As measured, NiO (Fm-3m) has a refractive index of 2.27 (bunsenite, rock-salt, at 671 nm).
Task: estimate the r²SCAN+DMFT at 600 K with no U on the anions, paramagnetic, at long wavelengths result for NiO in Fm-3m, cubic.
Answer: long-wave refractive index by DMFT 1.977

Measurements on YAlO3 (P63/mmc) find a volume of 12.34 Å³/atom (diffraction).
Task: estimate the r²SCAN+U result for YAlO3 in Pnma, orthorhombic.
Answer: volume 10.2 Å³ per atom

Task: estimate the r2SCAN meta-GGA result for CuMg2AlSe4 in I-4, tetragonal.
Answer: volume 23.9 Å³ per atom

Experiment gives HfO2 (P21/c) a thermal conductivity of 1.14 W/(m K) (monoclinic) and a thermal conductivity of 1.67 W/(m K) (monoclinic, 311 K).
Q: What does HSE06 hybrid DFT give for m-HfO2?
A: The lattice thermal conductivity along a at 300 K by the Boltzmann equation in HSE06 is 12.32 W/(m K), the lattice thermal conductivity along b at 300 K by the Boltzmann equation in HSE06 is 12.73 W/(m K), the lattice thermal conductivity along c at 300 K by the Boltzmann equation in HSE06 is 10.58 W/(m K), the free path beyond which half of the heat is carried at 300 K by the Boltzmann equation in HSE06 is 38.3 nm, the mean lattice thermal conductivity with one isotope of each element at 300 K by the Boltzmann equation in HSE06 is 12.00 W/(m K) and the share of the heat-carrying phonons' scattering that is by four-phonon collisions at 300 K by the Boltzmann equation in HSE06 is 3.3 %.